Calculated properties

Formula; Symmetry; Case; Theory; Remark; Result; experiment
gamma-TiAl; P4/mmm; -; DFT-r2SCAN; -; "lattice constant a 2.812 Å; lattice constant c 4.062 Å; density 3.870 g/cm³; mean distance to the nearest neighbour 2.812 Å; shortest distance from Ti to its first shell of neighbours 2.812 Å; longest distance from Ti to its first shell of neighbours 2.842 Å"; "TiAl (tetragonal P4/mmm): a = 2.826, c = 4.074 Å (phase in multiphase Dy-doped Ti-Al alloy, XRD Rietveld refinement); TiAl (γ, P4/mmm): density = 3.83 g/cm³"
Zr3HfCN3; No. 123; -; DFT-r2SCAN; -; "lattice constant a 4.603 Å; lattice constant c 4.597 Å; density 8.631 g/cm³; mean distance to the nearest neighbour 2.299 Å"; -
Cu7Sn3; C2/m; +3% uniaxial strain along [001]; DFT-r2SCAN; -; "lattice constant a 14.05 Å; lattice constant b 3.874 Å; lattice constant c 5.609 Å; density 8.947 g/cm³; mean distance to the nearest neighbour 2.648 Å; shortest distance from Sn to its first shell of neighbours 2.655 Å"; -
PuNi5; No. 191; +0.5% biaxial strain parallel to (0001); DFT-PBEsol; -; "lattice constant a 4.828 Å; lattice constant c 3.884 Å; density 11.39 g/cm³; mean distance to the nearest neighbour 2.456 Å; shortest distance from Pu to its first shell of neighbours 2.787 Å; longest distance from Pu to its first shell of neighbours 3.098 Å"; unstrained PuNi5 (CaZn5 type, P6/mmm): a = 4.872 Å (Pu-rich limit), density = 10.8 g/cm³ (X-ray)
NaYCo4O8; No. 216; -; DFT-r2SCAN; -; "lattice constant a 8.365 Å; density 5.398 g/cm³; mean distance to the nearest neighbour 1.952 Å"; -
Y4CNS2; P2/m; -; DFT-r2SCAN; -; "lattice constant a 6.353 Å; lattice constant b 3.672 Å; lattice constant c 6.629 Å; density 5.051 g/cm³; mean distance to the nearest neighbour 2.568 Å; β of the conventional cell 108.7 °"; -
Ni5In2Sn; No. 139; -; DFT-r2SCAN; -; "lattice constant a 6.196 Å; lattice constant c 5.823 Å; density 9.536 g/cm³; mean distance to the nearest neighbour 2.630 Å"; -
Hf2SnS4Se2; No. 156; external pressure of 2 GPa; HSE06+D3; -; "lattice constant a 3.641 Å; lattice constant c 17.52 Å; density 6.288 g/cm³; mean distance to the nearest neighbour 2.560 Å; shortest distance from S to its first shell of neighbours 2.520 Å; longest distance from S to its first shell of neighbours 2.554 Å"; -
Na2AlNiO4; No. 10; external pressure of 2 GPa; DFT-r2SCAN; not the ground state; "lattice constant a 4.916 Å; lattice constant b 2.932 Å; lattice constant c 5.440 Å; density 4.323 g/cm³; mean distance to the nearest neighbour 1.983 Å; shortest distance from Ni to its first shell of neighbours 1.894 Å"; -
dimorphite (As4S3); -; -; HSE06+D3; -; "lattice constant a 9.353 Å; lattice constant b 8.149 Å; mean distance to the nearest neighbour 2.214 Å; shortest distance from S to its first shell of neighbours 2.209 Å; longest distance from S to its first shell of neighbours 2.235 Å"; a = 9.12, b = 7.99, c = 10.1 Å (diffraction, on the paper's own axes)
NiAgCuAl; No. 47; -; DFT-r2SCAN; -; "lattice constant a 3.518 Å; lattice constant b 3.783 Å; lattice constant c 3.952 Å; density 8.117 g/cm³; mean distance to the nearest neighbour 2.583 Å; shortest distance from Ni to its first shell of neighbours 2.583 Å"; -
Ba2CuOsO6; No. 87; -; DFT-PBEsol; -; "lattice constant a 5.557 Å; lattice constant c 8.535 Å; density 7.867 g/cm³; mean distance to the nearest neighbour 2.101 Å"; -